SnSi3C4 [No. 215], -0.5% strain applied along the [111] axis by GFN1-xTB (tight binding) -> lowest optical phonon at the zone centre (negative if imaginary) 189.2 cm⁻¹
CdMnTe2 [No. 31] by MACE-MPA-0 (machine-learned potential) (remark: not the ground state) -> formation energy -0.32 eV per atom
HgTe [F-43m] by WC -> bulk modulus 42 GPa [measured: bulk modulus 47.59 GPa]
Mg3ZnO4 [No. 166], -2.25% equibiaxial strain in (10-10) by DFT-PBEsol (remark: doubtful) -> mean in-plane stress, positive in tension -8.724 GPa
BaHfN2 [R3m], +2.4% biaxial strain in the (0001) plane by PW91 -> energy relative to the unstrained cell 11.76 meV/atom, mean in-plane stress, positive in tension 3.971 GPa
tetragonal spinel ZnMn2O4 by DFT-PBEsol -> volume 10.7 Å³ per atom [measured: volume 10.80 Å³/atom (diffraction)]
WMoO6 [P4mm] by PET-OMat-S (machine-learned potential) -> volume 14.3 Å³ per atom
In2Ag3Ge2 [C2/m] by DFT-PBE -> density 8.107 g/cm³, mean distance to the nearest neighbour 2.877 Å, lattice constant a 5.356 Å, lattice constant b 3.280 Å, lattice constant c 16.39 Å, β of the conventional cell 96.29 °
rock-salt TiC [Fm-3m], +1.5% biaxial strain in the (001) plane, other dimensions held by DFT-PBE -> density of states within about 0.2 eV of the Fermi level 0.153 states/eV per atom, mean Fermi velocity 5.655 10⁵ m/s, energy relative to the unstrained cell 8.578 meV/atom, mean in-plane stress, positive in tension 8.646 GPa
LaLuAl2O6 [R32] by AM05 -> hole mass (harmonic mean over directions) 0.940 m_e
OsIrSe4 [No. 10], pressure: 2 GPa by rVV10 -> volume 20.6 Å³ per atom
Cs6CoZnCl10 [No. 121] by DFT-PBE -> largest spin moment on one atom 2.334 μB
CrTiN2 [No. 123], +1.2% strain applied along the [001] axis by MACE-MPA-0 (machine-learned potential) -> energy relative to the unstrained cell 1.403 meV/atom, uniaxial stress, positive in tension 4.133 GPa
TlCoAlF6 [No. 150] by PBE+U -> formation energy -2.82 eV per atom
rock salt SrTe [No. 225] by PBE0@PBE -> computed smallest direct gap 4.035 eV [measured: smallest direct gap 3.6 eV (optical spectroscopy)]
Y2ScGaN4 [No. 8] by DFT-PBEsol (remark: without LO-TO splitting) -> highest zone-center phonon frequency 602 cm⁻¹